PBEsol predicts that GeO2 in Ima2, #46 has a calculated bandgap of 3.60 eV. Experimentally, GeO2 (rutile, P42/mnm) has a band gap of 4.68 eV (10 K, optical absorption).

PBE+D3(BJ) predicts that Zn3Mg2O5 in Imm2, #44 (-1% uniaxial strain along [100]) has a calculated bandgap of 1.59 eV. Experimentally, Zn0.6Mg0.4O (alloy, wurtzite, P63mc) has an optical gap of 4.35 eV (film, 298 K, approximate, excitonic absorption edge, barrier layers, optical transmittance).

PBEsol gives O3-CoNaO2 in R-3m, #166 (-1.5% uniaxial strain along [0001]) a calculated bandgap of 0.83 eV.

AM05 predicts that Mn2AlB2 MAB phase in Cmmm has a calculated bandgap of 0.00 eV. Experiment gives it a band gap of 0 eV (metallic, no gap).

HSE03 gives TiPbO2S in Amm2, #38 (at 4 GPa) a calculated bandgap of 1.63 eV.

PBEsol gives Pb2GeSn in P3m1, #156 a calculated bandgap of 0.00 eV.

r2SCAN+rVV10 gives SnGeO3 in C2/m (+1.5% biaxial strain in the (001) plane, other dimensions held) a calculated bandgap of 0.86 eV.

mBJ predicts that Sr4N2O in I4/mmm, #139 has a calculated bandgap of 0.96 eV.

HSE06@PBE gives AlGaIn2S6 in R3, #146 a calculated bandgap of 1.88 eV.

vdW-DF-cx gives Al6Cu2Ru in I4/mmm, #139 (at 1.5 GPa) a calculated bandgap of 0.00 eV.

r²SCAN predicts that ZnCdSe2 in R3m, #160 has a calculated bandgap of 1.20 eV. In the lab, ZnCdSe2 (alloy, F-43m) shows a band gap of 2.1 eV (experimental value quoted from Adachi's 2009 compilation).

RPBE gives Ga5Al3P4As4 in Cm a calculated bandgap of 1.46 eV.

PBEsol gives Ti4HfCN4 in Imm2, #44 (on the lattice of HfZr4CN4) a calculated bandgap of 0.00 eV.

HSE06+D3(BJ) predicts that Al4TeSeS2 in P3m1, #156 (+0.75% uniaxial strain along [1-100]) has a calculated bandgap of 0.97 eV.

optB88-vdW gives CuH2N in I-4, #82 (at 2 GPa) a calculated bandgap of 0.92 eV.

r²SCAN gives Li3PO4 in Pmn21, #31 (on the lattice of Li3VO4) a calculated bandgap of 6.07 eV. In the lab, unstrained Li3PO4 (Pnma) shows an optical gap of 8.16 eV (single crystal, 293 K, optical absorption edge at K = 100 cm-1).

PBE predicts that Ni3CoSi8 in Pm-3m, #221 (-1.5% biaxial strain in the (111) plane) has a calculated bandgap of 0.00 eV.

PBE+D3(BJ) gives ZrHfSe4 in C2/m, #12 (remark: doubtful: the gap is so narrow that the bands may be crossed or inverted) a calculated bandgap of 0.11 eV.

HSE06 predicts that zinc-blende ZrC in F-43m has a calculated bandgap of 0.83 eV.

HSE06@PBE gives Cs2AgGaCl6 in P-3m1 (+2.4% uniaxial strain along [0001], other dimensions held) a calculated bandgap of 3.95 eV.

HSE06 gives ZnPb2S3 in P3m1, #156 a calculated bandgap of 1.49 eV.

LDA predicts that TlAuCs2I6 in P4/mmm, #123 (at 2 GPa) has a calculated bandgap of 0.00 eV.

GW (G0W0 from PBEsol) predicts that SiGe in P3m1 has a calculated bandgap of 0.83 eV. Experimentally, Si0.5Ge0.5 (alloy, amorphous) has an optical gap of 1.43 eV (film, hydrogenated a-Si,Ge:H, about 50 at.% Ge, magnetron sputtered, Tauc plot).

LDA gives Re3MoTe8 in P-6m2 a calculated bandgap of 0.00 eV.

GLLB-SC predicts that Be2CaCS in P3m1, #156 (+3.6% biaxial strain in the (0001) plane) has a calculated bandgap of 2.66 eV.

LDA gives RhIr3O8 in Cmmm (-1% biaxial strain in the (001) plane) a calculated bandgap of 0.00 eV.

PBE+D4 gives Zn5Ca in F-43m, #216 a calculated bandgap of 0.00 eV.

HSE06@PBE predicts that kappa-Al2O3 has a calculated bandgap of 6.71 eV. In experiments on Al2O3 (phase not stated), the band gap is 9.0 eV (bulk).

HSE06@PBE gives hexagonal La2O3 (+2% uniaxial strain along [11-20]) a calculated bandgap of 5.62 eV. As measured, unstrained La2O3 (P-3m1) has a band gap of 5.4 eV.

PBEsol gives Sn2GeSiO8 in Cmm2, #35 a calculated bandgap of 1.48 eV.

PBE gives Cu2InGaSe4 in I-42m (+1.5% uniaxial strain along [001]) a calculated bandgap of 0.00 eV.

HSE06@PBE predicts that Cd2SSe in P3m1, #156 (+2.25% biaxial strain in the (11-20) plane) has a calculated bandgap of 1.35 eV.